Computed values

## FeTe$_{2}$O$_{5}$Br in P2$_{1}$/c, No. 14
HSEsol results
lattice constant a: 13.348 Å
lattice constant b: 6.558 Å
lattice constant c: 14.187 Å
cell angle β: 108.30 degrees

## L21 Ru$_{2}$VSi
revTPSS results
lattice constant a: 5.879 Å

## CsCuS6 in P-1
GGA-PBEsol results
lattice constant a: 7.104 Å
lattice constant b: 10.753 Å
lattice constant c: 11.078 Å
cell angle α: 74.98 degrees
cell angle β: 85.91 degrees
cell angle γ: 77.51 degrees

## cobaltous bromide in P$\bar{3}$m1, No. 164
r2SCAN+D3 results
remark: D3 may have made this false
lattice constant a: 3.723 Å
lattice constant c: 6.087 Å
experimental value: a = 3.728 Å (CdI2 type)

## CsYZnSe$_{3}$ in Cmcm, No. 63
GGA-PBEsol results
lattice constant a: 4.101 Å
lattice constant b: 15.766 Å
lattice constant c: 10.816 Å
experimental value: a = 4.141, b = 15.815, c = 10.928 Å (153 K, diffraction, on the paper's own axes)

## cobalt triphosphide skutterudite
HSEsol results
lattice constant a: 7.602 Å
experimental value: a = 7.707 Å (skutterudite, 298 K)

## cubic silicon hexaboride
vdW-DF3-opt2 results
lattice constant a: 4.125 Å
experimental value: a = 4.13 Å (diffraction)

## BaSn2S5 in Pccn
B3LYP results
lattice constant a: 6.808 Å
lattice constant b: 10.885 Å
lattice constant c: 12.134 Å
experimental value: a = 6.674, b = 10.607, c = 11.394 Å (293 K, diffraction, on the paper's own axes)

## gallium(III) antimonide-I
PBE+D3 results
lattice constant a: 6.129 Å
experimental value: a = 6.09 Å (cubic, single crystal)

## 3C-SiC in F-43m
vdW-DF-cx results
lattice constant a: 4.369 Å
experimental value: a = 4.35 Å (fcc)

## A15 Nb3Al in Pm-3n
r2SCAN+D4 results
lattice constant a: 5.174 Å
experimental value: a = 5.187 Å (Cr3Si type, as cast)

## CsCu$_{2}$I$_{3}$ in Cmcm, No. 63
GGA-PBE results
lattice constant a: 10.191 Å
lattice constant b: 13.731 Å
lattice constant c: 6.425 Å
experimental value: a = 10.548, b = 13.172, c = 6.097 Å (diffraction, on the paper's own axes)

## GdIn$_{3}$ in Pm$\bar{3}$m, No. 221
optB86b-vdW results
lattice constant a: 4.627 Å
experimental value: a = 4.606 Å (powder, 297 K, X-ray diffraction)

## matlockite-type strontium chloride fluoride
r2SCAN+D4 results
lattice constant a: 4.113 Å
lattice constant c: 6.960 Å
experimental value: a = 4.126, c = 6.958 Å

## SrBi2Nb2O9 in Cmc21
optB86b-vdW results
lattice constant a: 24.880 Å
lattice constant b: 5.566 Å
lattice constant c: 5.568 Å
experimental value: a = 25, b = 5.506, c = 5.506 Å (diffraction, on the paper's own axes)

## HgIn2Te4 in I-42m
MS2 results
lattice constant a: 6.229 Å
lattice constant c: 12.616 Å
experimental value: a = 6.186, c = 12.37 Å (defect stannite)

## chromic bromide in R$\bar{3}$, No. 148
revTPSS results
remark: it relaxed far from the starting structure
lattice constant a: 6.374 Å
lattice constant c: 23.561 Å
experimental value: a = 6.26 Å (hR8)

## Sr2Nb2O7 in Cmc21
HSE results
lattice constant a: 3.941 Å
lattice constant b: 27.030 Å
lattice constant c: 5.727 Å
experimental value: a = 3.933, b = 26.726, c = 5.683 Å (diffraction, on the paper's own axes)

## chromium monoboride in Cmcm, No. 63
r2SCAN+D3 results
lattice constant a: 2.892 Å
lattice constant b: 7.783 Å
lattice constant c: 2.900 Å
experimental value: a = 2.967, b = 7.853, c = 2.927 Å (polycrystal, X-ray diffraction, on the paper's own axes)

## orthorhombic neodymium gallium oxide
r2SCAN0 results
lattice constant a: 5.477 Å
lattice constant b: 7.668 Å
lattice constant c: 5.403 Å
experimental value: a = 3.851 Å (perovskite, pseudocubic one-formula cell, on the paper's own axes)

## Be$_{4}$Si$_{2}$O$_{7}$(OH)$_{2}$ in Cmc2$_{1}$, No. 36
r2SCAN+D4 results
lattice constant a: 8.664 Å
lattice constant b: 15.118 Å
lattice constant c: 4.547 Å
experimental value: a = 8.713, b = 15.268, c = 4.568 Å (diffraction, on the paper's own axes)

## smithsonite (zinc(II) carbonate)
rev-vdW-DF2 results
lattice constant a: 4.686 Å
lattice constant c: 14.987 Å
experimental value: a = 4.652, c = 15.025 Å (calcite type)

## YNiSb in F$\bar{4}$3m, No. 216
vdW-DF3-opt2 results
lattice constant a: 6.317 Å
experimental value: a = 6.312 Å (diffraction)

## ferberite (ferrous tungstate)
optB86b-vdW results
lattice constant a: 4.670 Å
lattice constant b: 5.686 Å
lattice constant c: 4.949 Å
cell angle β: 89.28 degrees
experimental value: a = 4.742, b = 5.716, c = 4.971 Å (single crystal, 300 K, single-crystal XRD, on the paper's own axes)

## TiNiSb in F$\bar{4}$3m, No. 216
r²SCAN results
lattice constant a: 5.921 Å
experimental value: a = 5.878 Å (diffraction)

## yttrium tetraboride in P4/mbm, No. 127
B3LYP results
lattice constant a: 7.112 Å
lattice constant c: 4.038 Å
experimental value: a = 7.09, c = 4.01 Å (tetragonal D1e)

## Tl-2212 (TBCCO-2212)
PBE+D3 results
lattice constant a: 3.849 Å
lattice constant c: 29.971 Å
experimental value: a = 3.85, c = 29.55 Å (2212, tetragonal)

## Mg2Pb in Fm-3m
r²SCAN results
lattice constant a: 6.828 Å
experimental value: a = 6.82 Å (fluorite type (C1))

## Ce$_{3}$Pd$_{3}$Bi$_{4}$ in I$\bar{4}$3d, No. 220
AM05 results
lattice constant a: 9.895 Å
experimental value: a = 10.052 Å (X-ray diffraction)

## Sc$_{5}$Ge$_{3}$ in P6$_{3}$/mcm, No. 193
GGA-PBE results
lattice constant a: 7.965 Å
lattice constant c: 5.907 Å
experimental value: a = 7.939, c = 5.883 Å (Mn5Si3 type, x-ray diffraction)

## titanium tin carbide MAX phase in P6$_{3}$/mmc, No. 194
vdW-DF2 results
lattice constant a: 3.252 Å
lattice constant c: 13.998 Å
experimental value: a = 3.163, c = 13.675 Å

## Cs2HgSe2 in Pbam
HSEsol results
lattice constant a: 8.213 Å
lattice constant b: 10.335 Å
lattice constant c: 4.716 Å
experimental value: a = 8.185, b = 10.33, c = 4.711 Å (single crystal, 100 K, single-crystal X-ray diffraction, on the paper's own axes)